Computed values

* Au4Al4TeSe7 [Pm, no. 6]: PBEsol formation energy -0.43 eV per atom
* Nb4W2Mo3 [P-3m1, no. 164]: r²SCAN unit-cell parameter a 4.543 angstrom, c-axis lattice parameter 8.389 angstrom, mass per unit volume 11.38 g/cc, mean NN distance 2.742 angstrom, shortest center-to-vertex distance in the W coordination polyhedron 2.704 angstrom, maximum first-shell bond length around tungsten 2.835 angstrom
* MnS [Fm-3m, no. 225]: PET-OMat-S (machine-learned potential) (remark: not the ground state) average volume per atom 15.4 Å3/atom [observed: volume = 17.82 Å³/atom (diffraction)]
* Ga7AlN8 [Cm, no. 8], external pressure of 2 GPa: LDA computed minimum vertical band gap 2.349 eV
* C4H15B11Br6Ge [P-1]: DD-RSH-CAM computed band gap 6.68 eV
* Fe4CoPb2 [R-3m, no. 166]: MACE-MPA-0 (machine-learned potential) (remark: without LO-TO splitting) highest Γ-point phonon frequency 207 cm-1
* Ru2CoSi [F-43m], on the lattice of Fe2CoSi: SCAN DOS within ~0.2 eV of E_F 0.787 states/eV per atom, ⟨v_F⟩ 3.425 10⁵ m/s, degree of spin polarisation around E_F 19.89 %, highest spin moment of any atom 1.512 Bohr magnetons
* Ca2Y3ScO8 [Cm, no. 8]: HSE06 computed minimum vertical band gap 4.773 eV